First-principles data

crystal & symmetry & system & functional & remark & result & observed \\
\hline
PtTiCuAl & P4₂/mmc & - & PBEsol & - & elastic stiffness constant C13 164.4 GPa; elastic stiffness constant C33 175.2 GPa; elastic stiffness constant C44 113.3 GPa; max. atomic spin moment ms 0.475 μ_B; νH 0.363; polycrystalline longitudinal sound velocity 4.954 km/s & - \\
beta-PbO₂ & P4₂/mnm & - & SOGGA & - & volume 14.1 A^3/atom & volume 13.88 Å³/atom (diffraction) \\
AlB₃As₄ & R3m & under an applied pressure of 10 GPa & HSE06 & doubtful & calculated Eg 0.37 eV & - \\
YMoN3 & Cmcm & - & PBEsol & - & effective mass of electrons 0.74 mₑ & - \\
Co₃PtN & Pm3̄m & +2% (001) biaxial strain & HSE12 & - & max. atomic spin moment ms 2.134 μ_B & - \\
NbVW & P3̄m1 & sheared by +3.6% between the [0001] and [11̄00] axes & LDA & - & density of electronic states g(E) within roughly 0.2 eV on either side of the Fermi level 1.098 states/eV per atom; elastic strain energy 4.096 meV/atom; σ_shear 2.603 GPa & - \\
AlB₂N₃ & P3m1 & - & PET-OMAD-S (machine-learned potential) & - & mean phonon thermal conductivity κph at a temperature of 300 K 110.9 W/mK; lattice contribution to the thermal conductivity normal to the c axis at 300 K 130.1 W/mK; c-axis κ_lat at 300 K 72.45 W/mK; direction-averaged lattice contribution to the thermal conductivity at 300 K with every element isotopically pure 118.7 W/mK & - \\
SrPdSb & P6̄m2 & +3% strain applied along the [11̄00] axis & PBEsol & without LO-TO splitting & highest-frequency Γ mode without LO–TO splitting 189 1/cm & - \\